DFT results

Compound & Space group & Method & Theoretical band gap [eV] & experiment \\
\hline
triclinic Ga$_2$CuGeO$_6$ & P1, No. 1 & DFT-HSE06 & 3.68 & - \\
tetragonal Bi$_2$MgYbRb$_2$ & P$\bar{4}$m2, No. 115 & DFT-HSE06 & 1.05 & - \\
tetragonal InNi$_6$As & P4/mmm, No. 123 & DFT-HSE06 & 0.00 & - \\
trigonal ordered ZnSe$_{0.5}$S$_{0.5}$ & P3m1, No. 156 & GW (G0W0 from r²SCAN) & 3.05 & - \\
Al2VO4(OH)3 & C2/m & DFT-HSE06 & 5.19 & - \\
cubic Rb$_2$SnCl$_6$ (rubidium hexachlorostannate(IV)) & Fm$\bar{3}$m, No. 225 & GW (G0W0 from r²SCAN) & 5.37 & optical gap 4.42 eV (powder, diffuse reflectance) \\
FeBrCl2 & Imma & DFT-HSE06 & 1.76 & - \\
uranophane (CaU$_2$Si$_2$O$_{10}$(OH)$_2$·5H$_2$O) & P2$_1$, No. 4 & DFT-HSE06 & 3.97 & - \\
orthorhombic Cd$_7$P$_{10}$ & Fdd2, No. 43 & DFT-r2SCAN & 1.39 & - \\
triclinic LaBaF$_6$ & P$\bar{1}$, No. 2 & DFT-HSE06 & 2.82 & - \\
tetragonal FeV$_8$ & I4/mmm, No. 139 & DFT-r2SCAN & 0.00 & - \\
ZnMnAs2O7 & P21/c & DFT-HSE06 & 3.10 & - \\